Benchmark for C4H4FN3O (P21/c)

### Volume
| source | value | notes |
|---|---|---|
| r2SCAN+D3(BJ) | 9.186 Å³/atom | calculated |
| MACE-MPA-0+D3(BJ) (machine-learned potential) | 10.05 Å³/atom | calculated |
| HSE06+D3 | 9.418 Å³/atom | calculated |
| rVV10 | 9.323 Å³/atom | calculated |
| r2SCAN+rVV10 | 9.05 Å³/atom | calculated |
| experiment | 9.46 Å³/atom | 150 K, diffraction |